Calculated properties

formula & space group & case & experiment & theory & volume [Å³/atom] \\
\hline
TaGa & P21/m & - & - & LDA & 15.7 \\
Ti₂PdNiZn₂In₂ & No. 115 & - & - & PET-OMat-S (machine-learned potential) & 16.1 \\
ordered Sc₀.₅Al₀.₅N & No. 156 & -0.75% uniaxial strain parallel to [11-20] & - & PET-MAD-S 1.6 (machine-learned potential) & 12.3 \\
ZrCl₄ & No. 121 & - & ZrCl4 (P2/c): volume = 27.82 Å³/atom (diffraction) & vdW-DF-cx & 31.1 \\
ordered Ba₀.₂₅Sr₀.₇₅Te & No. 123 & - & - & r2SCAN & 39.4 \\
AgAu4Sn & F-43m & - & - & r2SCAN & 19.8 \\
Zn4TeSeCl4 & C2/m & - & - & r²SCAN+D3(BJ) & 22.1 \\
TlTeS & P1 & +2.25% biaxial strain in the (001) plane & - & rev-vdW-DF2 & 31.3 \\
IrAsSe & No. 198 & - & - & vdW-DF2 & 20.1 \\
ordered Mg₀.₂₅Zn₀.₇₅S & No. 12 & - & - & HSE06 & 16.7 \\
AgCuIn₂ & No. 38 & - & - & PBEsol & 18.7 \\
La₂Cu₂Zn & No. 71 & - & - & r2SCAN & 21.8 \\